Calculated properties

compound; space group; system; experiment; theory; remark; result
HfTi2S5Se; P3m1; -; -; rVV10; -; bulk modulus 41 GPa
Cd2MgS3; P63mc; -; -; r2SCAN+rVV10; -; formation energy -1.1 eV/atom
La2TlO4F; C2/m; -; -; r2SCAN; -; "lowest optical phonon at the zone centre (negative if imaginary) 56.35 cm⁻¹; mean electronic relative permittivity 4.968; long-wavelength refractive index (mean over directions) 2.229"
rhombohedral Al4C3; R-3m; +3% uniaxial strain along [11-20]; unstrained Al4C3 (R-3m): band gap 2.3 eV (single crystal, optical absorption); GW (G0W0@HSE06); -; calculated band gap 1.8 eV
CaZrGeO5; C2/c; (001) plane strained biaxially by +0.8%; -; DD-RSH-CAM; -; calculated smallest direct gap 7.385 eV
HfIr2Ga; I4/mmm; (001) plane strained biaxially by -2.4%; -; r2SCAN+D3(BJ); -; "density of states within about 0.2 eV of the Fermi level 0.261 states/eV per atom; mean Fermi velocity 8.575 10⁵ m/s; energy relative to the unstrained cell 19.36 meV/atom; mean in-plane stress, positive in tension -8.333 GPa"
CaRhSi; P4/nmm; -; -; PBEsol+DMFT; -; "largest lasting moment of a d shell in the paramagnet 0.036 μB; largest instantaneous moment of a d shell 1.137 μB; mass enhancement of the quasiparticles 1.026"
WAlO4; P21/c; -; WAlO4 (C2/m): density 7.69 g/cm³ (single crystal); PBEsol; -; "lattice constant a 5.394 Å; lattice constant b 4.519 Å; lattice constant c 5.474 Å; density 7.524 g/cm³; mean distance to the nearest neighbour 1.915 Å; β of the conventional cell 114.6 °"
Hf2CSi; P63/mmc; -; -; HSE12; without LO-TO splitting; highest zone-center phonon frequency 605 cm-1
VRu3; Pm-3m; -; -; r2SCAN; -; volume 13 Å³/atom
Pt4S2Se5Te; P3m1; (0001) plane strained biaxially by +0.5%; -; rVV10; -; lowest optical phonon at the zone centre (negative if imaginary) 23.02 cm⁻¹
RhAg4; I4/m; +1.2% uniaxial strain along [001]; -; r2SCAN+rVV10; -; density of states within about 0.2 eV of the Fermi level 0.427 states/eV per atom